Calculated properties

Compound	Space group	Theory	Mean atomic volume [Å³/atom]	measured
BaSn2F6	C2/c, #15	r2SCAN	17.3	-
Rb2Mo2O7	Ama2, #40	r2SCAN	17.9	volume = 17.76 Å³/atom (293 K, diffraction)
TiRh5Si	P4/mmm, #123	r2SCAN	14.2	-
Y4IrCl5	C2/m, #12	r2SCAN+rVV10	27.2	-
ScZrCo	Cm, #8	r2SCAN	19.0	-
BaNpSe3	Pnma, #62	r2SCAN+rVV10	29.7	-
Ba2Mg3Cu2	C2/m, #12	r2SCAN	27.8	-
half-Heusler TiNiSi	-	r2SCAN	14.2	TiNiSi (Pnma): volume = 13.19 Å³/atom (diffraction)